First-principles data

At the PBE level, ordered Ba0.5Ca0.5Sb2O6 (space group P-31m) shows an atomic volume of 16 Å3/atom. According to PET-OMat-S (machine-learned potential), PtNi3AuZn3 (space group P-4m2) (+1.6% biaxial strain in the (100) plane) has a strain-induced change in total energy of 2.617 meV per atom and an average in-plane normal stress (+ tensile, − compressive) of 1.881 GPa. According to PBEsol, ZnInAl (space group P4mm) has a formation energy of 0.1 eV per atom. At the HSE06@PBE level, Ba2LaTaO6 (space group C2/m) shows a calculated E_g of 5.3 eV. According to PBEsol, InNaO (space group P4/mmm) ((001)-plane biaxial strain: -0.5%) has a unit-cell parameter a of 3.330 Å, a lattice parameter c of 4.451 Å, a density ρ of 5.175 g cm⁻³, an average nearest-neighbor distance ⟨d_NN⟩ of 2.268 Å, a smallest first-neighbour distance of indium of 2.225 Å and a longest In–neighbour distance in the first coordination sphere of 2.225 Å. At the SevenNet-0 (machine-learned potential) level, CsLuC2O6 (space group C2/c) shows an atomic volume of 16 Å3/atom. At the GW (G₀W₀@PBE) level, InVC2 (space group P63mc) shows a calculated E_g of 0.9 eV. At the PBE level, FeNiO3 (space group R-3) ((10-10)-plane biaxial strain: +2%, cell clamped out of plane) shows a net magnetic moment μ of 0.0 Bohr magnetons per atom. At the PBE level, a 2D form of GeBi2Te4 (-1% in-plane biaxial strain) (remark: doubtful) shows an ionization potential (IP) of 5.2 eV. At the PBE level, Ca2TiRuO6 (space group I4/m) (in the unit cell of Sr2TiRuO6) shows an average nearest-neighbor distance ⟨d_NN⟩ of 2.094 Å and an average distance from the Ca site to its 12 nearest neighbors of 2.802 Å. According to PBEsol, LiSbS2 (space group C2/c) ((100)-plane biaxial strain: +0.5%) has a longest Li–neighbour distance in the first coordination sphere of 2.741 Å and a strain perpendicular to the (100) plane of -0.278 %. In the lab, HfN (Fm-3m) shows a shear modulus of 202 GPa (cubic), a Young's modulus of 420 GPa (ceramic, 298 K, stoichiometric, porosity unknown), a C11 of 679 GPa (295 K, neutron scattering) and a C12 of 119 GPa (rock salt). At the r2SCAN level, B1 hafnium nitride shows a density of states within about 0.2 eV of the Fermi energy of 0.293 states/eV per atom, an avg. Fermi velocity v_F of 11.21 10⁵ m/s, a Voigt–Reuss–Hill shear modulus of 170.8 GPa, an E_Hill of 428.9 GPa, a stiffness matrix element C11 of 630.3 GPa and a stiffness matrix element C12 of 122.8 GPa.